TiNiSi2 in P4/mmm, +1.5% (001) biaxial strain | LDA | cell volume per atom: 12.3 Å³/atom
scheelite-type HfGeO4, under 20 GPa | PBEsol | cell volume per atom: 9.5 Å³/atom [experimental value: HfGeO4 (I41/a) at ambient pressure: volume 10.34 Å³/atom (diffraction)]